First-principles data

At the r2SCAN meta-GGA level, monoclinic Bi₃Tl₂KS₆ [C2/m] shows a density ρ of 6.423 g/cm^3, a mean distance to the closest neighbouring atom of 2.930 Å, a lattice parameter a of 7.140 Å, a unit cell dimension b of 12.37 Å, a c of 7.793 Å and a conventional unit-cell parameter β of 107.8 deg.
At the DFT (PBE) level, the (0 1 0) face of orthorhombic NbTaP₂ [Imm2] (8.4 Å film) shows a specific surface energy of 2.7 J/m^2.
According to DFT (PBE), the (112̄0) face of trigonal GaBNSb [P3m1] (8.6 Å film) (remark: doubtful) has a vacuum work function of 4.2 eV.
In experiments on HfSiO4 (amorphous), the band gap is 6.0 eV. According to HSE06@PBE, cubic HfSiO₄ [F4̄3m] has a theoretical energy gap of 6.4 eV.
In experiments on Hf3S5Se (alloy, P-3m1), the band gap is 1.73 eV (300 K, optical absorption edge). At the rev-vdW-DF2 level, trigonal Hf₃S₅Se [P3m1] shows a theoretical largest eigenvalue gap in the neighborhood of the Fermi level of 0.469 eV and a theoretical E_LUMO − E_HOMO of 0.469 eV.
According to DFT-LDA, the (1 0 0) face of γ′-AlCu₃ (6.4 Å film) has a D(E) averaged from about 0.2 eV below to about 0.2 eV above EF of 0.416 states/eV per atom.
At the WC level, the (1 1 0) face of B2 MnNi [Pm3̄m] (8.1 Å film) shows a D(E) averaged from about 0.2 eV below to about 0.2 eV above EF of 0.627 states/eV per atom, a spin polarization ratio near the Fermi energy of -25.02 % and a maximum local spin moment of 3.761 Bohr magnetons.
According to r2SCAN meta-GGA, monoclinic WMoNbZr₃N₆ [Cm] has a density ρ of 8.800 g/cm^3, a mean distance to the closest neighbouring atom of 2.201 Å, a lattice parameter a of 15.50 Å, a unit cell dimension b of 3.094 Å, a c of 5.748 Å and a conventional unit-cell parameter β of 90.18 deg.
In experiments on bulk HfS2 (1T layered, P-3m1), the band gap is 2.0 eV. According to optB88-vdW, a two-dimensional (2D) nanosheet of 1T-HfS₂ [P3̄m1] (3 layers) has a theoretical energy gap of 1.3 eV.
According to HSE06 hybrid DFT, the (112̄0) face of trigonal Zn₂CdSeTe₂ [P3m1] (4.3 Å film) has a theoretical energy gap of 3.1 eV.
At the r2SCAN+rVV10 level, a substitutional Al impurity at the Sn site in rhombohedral SnSb₂Se₂Te₂ [R3m] (1 in 4) shows a lattice parameter a of 4.165 Å, a c of 41.03 Å, a mean distance between the dopant and its 3 nearest neighbours of 2.469 Å and a ΔV/V (per-atom volumes) of -1.927 %.
According to DFT (PBE), a slab cut parallel to the (110) plane of InScYN₃ (about 10 Å thick, with Ga for the outermost Y) has a VBM depth below vacuum of 4.6 eV.